Computed values

According to r²SCAN+D3(BJ), orthorhombic Rh2CdLi3 (space group Cmmm, no. 65) has a volume per atom of 14.1 A^3/atom.
According to r2SCAN, triclinic BeAg2SnTe3Se (space group P1, no. 1) has a volume per atom of 28.8 A^3/atom.
According to LDA, monoclinic Bi2Te2S (space group C2/m, no. 12) has a volume per atom of 29.9 A^3/atom. As measured, Bi2Te2S (R-3m) has a volume of 32.29 Å³/atom (diffraction).
According to PET-OMat-S (machine-learned potential), tetragonal Ag8In (space group I4/mmm, no. 139) has a volume per atom of 18.3 A^3/atom.
According to PBEsol+U, trigonal MgZnS2 (space group P3m1, no. 156) (+2% uniaxial strain along [1-100]) has a volume per atom of 20.7 A^3/atom.
According to r2SCAN, tetragonal Cs4Na4PoTe3 (space group I4mm, no. 107) has a volume per atom of 41.3 A^3/atom.
At the HSE06 level, rhombohedral InGa5BAs7 (space group R3m, no. 160) shows a volume per atom of 22.4 A^3/atom.
According to BEEF-vdW, Mg4Co (space group I4/m) has a volume per atom of 18.8 A^3/atom.
According to PBEsol, orthorhombic CoAg5 (space group Cmmm, no. 65) (remark: not the ground state) has a volume per atom of 15.8 A^3/atom.
At the r2SCAN level, orthorhombic Na4Be4AsP3 (space group Imm2, no. 44) shows a volume per atom of 17.5 A^3/atom.
According to r²SCAN+SOC, hexagonal YHfN (space group P-6m2, no. 187) has a volume per atom of 17.5 A^3/atom.
According to r²SCAN+D4, rhombohedral Ba4As2HBr (space group R-3m, no. 166) (+1.5% biaxial strain in the (0001) plane) has a volume per atom of 35.4 A^3/atom.
According to r2SCAN, tetragonal LiHg2TlSe4 (space group I-42m, no. 121) has a volume per atom of 28.4 A^3/atom.
At the r²SCAN+D3(BJ) level, orthorhombic NbTa (space group Cmmm, no. 65) shows a volume per atom of 17.8 A^3/atom.
At the HSE06 level, trigonal Pb4Cd2Se5Te (space group P-3m1, no. 164) (-0.75% biaxial strain in the (0001) plane) shows a volume per atom of 27.8 A^3/atom.
At the HSE06 level, hexagonal LuRh3B2 (space group P6/mmm, no. 191) shows a volume per atom of 12.7 A^3/atom.